In the lab, unstrained LuAu2In (Fm-3m) shows a volume of 19.84 Å³/atom (diffraction). Within SevenNet-l3i5 (machine-learned potential), LuAu2In in Fm-3m (+1.5% biaxial strain in the (001) plane) is found to have a mean atomic volume of 20.9 A^3/atom.

In experiments on GeZrO4 (I41/a), the volume is 10.41 Å³/atom (diffraction). GeZrO4 in Pc, No. 7 was studied in MACE-MPA-0 (machine-learned potential), where its mean atomic volume equals 11.0 A^3/atom.